Simulation summary

| Formula | Space group | Case | Method | Remark | max. atomic spin moment ms [μB] | experiment |
|---|---|---|---|---|---|---|
| Na2UO3 | C2/m | (010) surface, 10.2 Å film | r2SCAN meta-GGA | - | 1.611 | - |
| Fe1 Pt3 | #194 | (0001) facet, film thickness 8.9 Å | HSE06 hybrid DFT | - | 3.811 | - |
| Ir1 K2 O4 | #12 | neutral missing iridium atom (V(Ir)), 28-site supercell | DFT (PBEsol) | doubtful: differences from other cells or methods may come from unequal k-meshes, smearings or other settings | 0.908 | - |
| Ba3 Fe2 O9 Ti1 | #164 | - | LDA+U | doubtful: the moment doesn't fit the electron count, so bands are partly filled on this k-mesh | 3.632 | - |
| CsCl-type ScCo | - | - | DFT (PBEsol) | - | 0.000 | - |
| Fe1 I1 O6 Rb1 | #149 | (11-20) facet, film thickness 5.0 Å | r2SCAN+rVV10 | - | 2.801 | - |
| Mg1 Mn1 O6 Sc2 | #148 | - | DFT (PBEsol) | - | 2.505 | - |
| Cr1 F6 Li2 | #136 | - | PBEsol+U | - | 1.997 | - |
| beta-MgMoO4 | #12 | indium on the molybdenum site (In(Mo)) (site 1 of 2), 1 in every 4 substituted | DFT (PBEsol) | doubtful | 0.753 | - |
| ordered Cd0.375Zn0.625Te | #25 | neutral antisite zinc on the tellurium sublattice (Zn(Te)) (site 2 of 6), 32-site supercell | DD-RSH-CAM | - | 0.246 | - |
| Al5 Co1 Rh4 | #123 | (101) facet, film thickness 11.6 Å | HSE06 hybrid DFT | - | 1.422 | - |
| K6 Mn1 Te4 | #186 | - | DFT (PBEsol) | - | 4.272 | - |
| Ba2 Co1 La2 O12 Te2 | #148 | - | r2SCAN+rVV10 | - | 2.634 | ordered moment 0.63 μB (for Co, 1.6 K, powder neutron diffraction) |
| Cl5 K2 Ni1 | #107 | - | optPBE-vdW | - | 0.670 | - |
| VGaO3 | Cmcm | - | HSE06 hybrid DFT | not the ground state | 1.712 | - |
| Ba1 Bi1 O6 Rh1 | #149 | - | r2SCAN+rVV10 | - | 0.981 | - |